Simulation summary

With DFT-PBEsol, we obtain for the Si$_2$P$_2$S (010) surface [Cmc2$_1$, orthorhombic] (9.4 Å slab) a computed E$_{gap}$ of 1.14 eV. Calculations on the (10-10) surface of Hf2CO [R-3m] (4.7 Å film) with DFT-r2SCAN yield a computed E$_{gap}$ of 0.00 eV. With DFT-HSE06, we obtain for the ordered Si$_{0.5}$Sn$_{0.5}$ (001) surface [Pmma, orthorhombic] (H-terminated 6.1 Å slab) a computed E$_{gap}$ of 1.78 eV. Experiment gives bulk Si3N4 (cubic spinel, Fd-3m) a band gap of 4.8 eV (powder, soft X-ray absorption and emission spectroscopy). With HSE06@PBE, we obtain for the beta-silicon nitride (0001) surface (7.3 Å slab) a computed E$_{gap}$ of 3.35 eV. Calculations on a freestanding sheet of ordered AlSb$_{0.5}$As$_{0.5}$ [P4mm, tetragonal] (4-layer) with DFT (LDA) yield a computed E$_{gap}$ of 0.00 eV. In experiments on CdTe (P63mc), the band gap is 1.47 eV (film, UV-Vis absorption). Calculations on the wurtzite cadmium telluride (11$\bar{2}$0) surface (7.0 Å slab) with HSE06@PBE yield a computed E$_{gap}$ of 2.41 eV. Calculations on ZnMg$_3$Si$_4$O$_{12}$ [C2, monoclinic] with DFT-PBEsol yield a computed E$_{gap}$ of 4.09 eV. Calculations on the HfTi$_2$CN$_2$ (010) surface [Imm2, orthorhombic] (4.3 Å slab) with optB88-vdW yield a computed E$_{gap}$ of 0.00 eV. In the lab, bulk BP (F-43m) shows a band gap of 2.0 eV (300 K). Calculations on the (10-10) surface of wurtzite BP [P63mc] (5.5 Å film) with DFT-PBEsol yield a computed E$_{gap}$ of 0.85 eV. Calculations on ordered Ga$_{0.5}$Al$_{0.5}$N [P3m1, trigonal] with HSE06@PBE yield a computed E$_{gap}$ of 3.99 eV. Calculations on In$_4$AlAs$_3$Sb$_2$ [Cm, monoclinic] with DFT-PBEsol yield a computed E$_{gap}$ of 0.00 eV. Experiment gives AlAs (F-43m) a band gap of 2.15 eV (zincblende, 300 K, indirect, excitonic gap, photoluminescence). Calculations on zinc-blende aluminum arsenide with GW (G0W0 from PBEsol) yield a computed E$_{gap}$ of 1.92 eV.